DFT results

PBE0 run on LiNbO3-type ZnGeO3 finished: calculated energy gap = 4.27 eV
PBEsol+D3(BJ) run on AgBiS2 [R-3m, #166], (11-20) facet, 4.1 Å thick layer finished: calculated energy gap = 2.17 eV [expt.: bulk AgBiS2 (alloy, Fm-3m): band gap = 0.98 eV (295 K, UV-Vis-NIR absorption)]
LAK run on Al [Fm-3m, #225] finished: calculated energy gap = 0.00 eV [expt.: band gap = 0 eV (a metal, no gap)]
PBEsol run on InAlSb2 [P3m1], (11-20) surface, 4.5 Å film finished: calculated energy gap = 1.42 eV
HSE06@PBE run on Li2ReCl6 [R-3, #148], free-standing 2D crystal, 2-layer slab finished: calculated energy gap = 2.83 eV
PW91 run on ordered PtS0.5SeTe0.5 [P3m1, #156], free-standing 2D crystal, 2-layer slab finished: calculated energy gap = 0.00 eV
HSE06 run on ordered GeS0.5Se0.5 [Pmc2_1, #26], free-standing 2D crystal, 1L (remark: doubtful: the step to a band edge, which was taken from another method's bands, may not hold here) finished: calculated energy gap = 1.96 eV [expt.: bulk GeS0.5Se0.5 (alloy, Pnma): band gap = 1.38 eV (polarised absorption and photoreflectance)]
HSEsol run on Mg2CdO3 [P-3m1, #164] finished: calculated energy gap = 3.76 eV
HSE06@PBE run on W3S5Te [Cm, #8] finished: calculated energy gap = 1.15 eV
HSE06@PBE run on wurtzite CdTe, (11-20) facet, 6.9 Å thick layer finished: calculated energy gap = 2.55 eV [expt.: CdTe (P63mc): band gap = 1.47 eV (film, UV-Vis absorption)]
HSE06@PBE run on vacancy-ordered double perovskite Rb2SnBr6 [Fm-3m], (111) surface, 18.4 Å film finished: calculated energy gap = 2.47 eV
HSE06 run on pyrite PdSe2 finished: calculated energy gap = 0.00 eV [expt.: PdSe2 (layered pentagonal, Pbca): band gap = 0.5 eV (optical transmission and reflection)]
HSE06@PBE run on ZB InP, (110) facet, 12.5 Å thick layer finished: calculated energy gap = 1.79 eV [expt.: bulk InP (F-43m): band gap = 1.3 eV (300 K)]
PBE run on NaNbO3 [R3m, #160] finished: calculated energy gap = 2.43 eV [expt.: NaNbO3 (Pbcm): optical gap = 3.5 eV (at an unstated temperature, by electron energy-loss spectroscopy, on a polycrystal)]
HSEsol run on orthorhombic tridymite (SiO2) [C222_1, #20], (110) facet, 13.2 Å thick layer finished: calculated energy gap = 3.13 eV [expt.: bulk SiO2 (phase not stated): band gap = 9.0 eV (indirect)]
HSE06 run on ZrSn3Se8 [P-3m1, #164], free-standing 2D crystal, 2-layer slab finished: calculated energy gap = 0.95 eV